Simulation summary

According to SCAN, the zinc thallium gallium oxide ZnTlGaO4 (No. 160) (under an applied pressure of 3 GPa) has an electron band mass of 0.17 m_0.
At the CHGNet 0.3.0 (machine-learned potential) level, the tin carbide SnC (No. 186) shows an atomic volume of 16.5 Å³/atom.
According to MACE-MPA-0 (machine-learned potential), GaInNSb (No. 160) has an atomic volume of 22.2 Å³/atom.
At the rigid-ion Morse (force field) level, the scandium zinc oxide Sc2ZnO4 (No. 160) shows an atomic volume of 12.4 Å³/atom.
According to PET-MAD-S 1.6 (machine-learned potential), AgAuCuSn (P3m1) has an E_f of 0.19 eV/atom.
According to GGA-PBE, a sheet of W2Se3Te has an a-axis lattice constant of 3.375 angstrom, a lattice parameter b of 5.834 angstrom, an avg. NN distance r_NN of 2.577 angstrom, a thickness between the outermost atoms of 3.566 angstrom, a distance from tungsten to the closest atom in its first coordination shell of 2.542 angstrom and a longest center-to-vertex distance in the W coordination polyhedron of 2.727 angstrom.
At the GGA-PBE level, Zn4SeTe3 (P3m1) shows an E_f of -0.50 eV/atom.
According to r2SCAN+rVV10, Ti2SeTe3 (No. 156) has an atomic volume of 26.9 Å³/atom.
At the GFN1-xTB (tight binding) level, rhombohedral MoS2 (under an applied pressure of 1 GPa) (remark: doubtful: it relaxed to a cell whose proportions differ from the given one's by over 8%; without LO-TO splitting) shows a maximum zone-center phonon frequency (no LO-TO splitting) of 407 cm^-1. Experimentally, MoS2 (P63/mmc) at ambient pressure has a highest zone-centre phonon of 470 cm⁻¹ (300 K, infrared reflectivity).
According to GGA-PBE, wurtzite CdS (P63mc) (remark: without LO-TO splitting) has a maximum zone-center phonon frequency (no LO-TO splitting) of 281 cm^-1. Experiment gives CdS (F-43m) a highest zone-centre phonon of 246 cm⁻¹ (film, 4.1 nm, 100 K, in situ resonant Raman).
At the PW91 level, Sn2CGe (No. 6) (under an applied pressure of 3 GPa) shows a computed band gap E_g of 0.00 eV.
At the PBE+D3 level, the lutetium indium oxide LuInO3 (No. 62) shows a relative total energy (C2/m phase taken as zero) of -6.48 meV/atom.